DFT results

| Crystal | Symmetry | Case | Functional | Average volume per atom [Å³ per atom] | lab value |
|---|---|---|---|---|---|
| In2AlAsSb2 | Imm2 | at 3 GPa | PET-OMAD-S (machine-learned potential) | 28.7 | - |
| rhombohedral Sn2SeTe | R-3m | +3% uniaxial strain parallel to [1-100] | PET-OMat-S (machine-learned potential) | 30.4 | - |
| rhombohedral GaAlNSb | R3m | - | PBEsol | 17.3 | - |
| AgTe3 | R3m | - | PET-MAD-S 1.6 (machine-learned potential) | 28.3 | volume 28.44 Å³/atom (diffraction) |